Simulation summary

Crystal & Space group & Case & Functional & Remark & Result & measured \\
\hline
TaMoN$_{2}$ & P-3m1, no. 164 & neutral Mo vacancy, 36-atom cell, from the pure elements & PET-OMat-S (machine-learned potential) & - & formation energy 1.26 eV & - \\
SrMg$_{2}$CO & P3m1, no. 156 & (11-20) facet, 5.6 Å film & vdW-DF-cx & - & work function 2.36 eV & - \\
Ga6As2SbP3 & Cm & - & MACE-MPA-0+D3(BJ) (machine-learned potential) & - & volume 22.5 Å³ per atom & - \\
NiSi$_{2}$ (nickel disilicide) & I4/mcm, no. 140 & - & r2SCAN & - & volume 12.2 Å³ per atom & NiSi2 (Fm-3m): volume 13.17 Å³/atom (diffraction) \\
VReB$_{4}$ & P-6m2, no. 187 & (11-20) facet, 7.1 Å film & PBEsol & - & work function 4.58 eV & - \\
GeSi$_{5}$N$_{8}$ & Pm, no. 6 & neutral N vacancy (site 8 of 8), 28-atom cell & PBE & doubtful & net spin moment of the cell 0.463 μB; largest spin moment on one atom 0.092 μB & - \\
As$_{2}$Se$_{3}$ (arsenic triselenide) & P2$_{1}$/c, no. 14 & 2D sheet, 2 layers & HSE06 & - & ionization energy 5.58 eV & - \\
Ti$_{7}$C$_{3}$N$_{4}$ & R3m, no. 160 & S replacing N (site 3 of 4), 8.33% S & PBEsol & - & density of states within about 0.4 eV of the Fermi level 0.318 states/eV per atom & - \\
low quartz (silica) & - & - & RPBE & - & calculated smallest direct gap 6.242 eV & SiO2 (P42/mnm): optical gap 8.75 eV (single crystal, 290 K, optical absorption threshold) \\
B2 cesium bromide & - & - & HSE06@PBE & - & calculated widest gap near the Fermi level 5.738 eV; calculated gap between filled and empty levels 5.738 eV & band gap 7.3 eV \\
Zn$_{2}$PBr & R3m, no. 160 & neutral P-on-Br antisite defect, 28-atom cell, from the pure elements & PBEsol+D3(BJ) & doubtful: it includes the strain energy of another functional's geometry & formation energy 1.49 eV & - \\
Na$_{6}$MnTe$_{4}$ & P6$_{3}$mc, no. 186 & Sb replacing Te (7-fold site), 12.5% Sb & HSEsol & - & calculated widest gap near the Fermi level 1.277 eV; calculated gap between filled and empty levels 0.469 eV; net spin moment of the cell 9 μB; largest spin moment on one atom 4.380 μB & - \\